PET-OMAD-S (machine-learned potential) gives a Cd_Al center in PtCuAl4 (No. 97) (1 in 16) a substitutional energy of 0.60 eV.

PBE+D3(BJ) gives the (110) surface of gallium arsenide (18.3 Å film) (remark: doubtful: it includes the strain energy of another functional's geometry) an E_surf of 0.80 J m⁻². Measurements on it find a surface energy of 0.76 J/m² ((110) face, fracture surface energy).

DFT (PBEsol) predicts that the (010) surface of In3Al2GaP3As3 (Cm) (18.4 Å film) has an E_surf of 0.75 J m⁻².

DFT (PBE) predicts that the (11-20) surface of GaAlPSb (No. 160) (8.2 Å film) (remark: doubtful: it includes the strain energy of another functional's geometry) has an E_surf of 0.49 J m⁻².

PET-OMat-S (machine-learned potential) gives B2 RuAl (Pm-3m) a ΔE_f of -0.63 eV/atom. When it is measured, the formation enthalpy is -124.1 kJ/mol (powder, direct synthesis calorimetry).

DFT (PBEsol) gives a V_Ir (q = 0) center in Ruddlesden–Popper Sr3Ir2O7 (No. 68) (48-atom cell, from the pure elements) a defect formation energy of 1.15 eV.

r2SCAN+D3(BJ) predicts that a nanosheet of cadmium chloride (No. 166) (3 layers) has an ionisation energy of 8.36 eV.

SevenNet-l3i5 (machine-learned potential) gives the (11-20) surface of hexagonal WC (P-6m2) (10.2 Å film) an E_surf of 4.89 J m⁻². In experiments on WC (P-6m2), the mean surface energy is 2.8 J/m².

DFT (PBEsol) predicts that W substituting for Nb in NbAs (I41md) (1 in 18) has a cell parameter a of 3.435 Å, a lattice constant c of 11.57 Å, a ⟨d_NN⟩ (dopant site, 6-fold coordination) of 2.582 Å and an atomic volume change ΔΩ/Ω_0 of -0.476 %.

DFT (PBE) predicts that the (11-20) surface of Pb2PF (No. 166) (4.2 Å film) has an electron affinity (EA) of 2.99 eV.

SevenNet-l3i5 (machine-learned potential) predicts that silver chloride (No. 186) has a V/N of 27.7 Å^3/atom. In the lab, AgCl (Fm-3m) shows a volume of 21.33 Å³/atom (diffraction).

MACE-MPA-0 (machine-learned potential) gives CoPd (No. 194) a V/N of 13.4 Å^3/atom.

DFT (PBEsol) predicts that a neutral K vacancy in K2PtF6 (P-3) (27-atom cell) has a calculated largest E_g near the Fermi energy of 2.643 eV and a calculated ε(lowest unoccupied) − ε(highest occupied) of 0.000 eV.

DFT (PBE) gives MgLaAuAl (No. 216) a V/N of 23.3 Å^3/atom.

PBE+D3(BJ) gives a V_Se (q = 0) center (site 6 of 6) in Sb4S3Se3 (No. 6) (40-atom cell) a mean radial displacement of the defect's first coordination shell (positive outward) of -0.256 Å and a largest atomic shift in the host crystal of 0.266 Å.

HSE06@PBE gives the (111) surface of potassium hexachloropalladate(IV) (No. 225) (23.0 Å film) an electron affinity (EA) of 5.44 eV.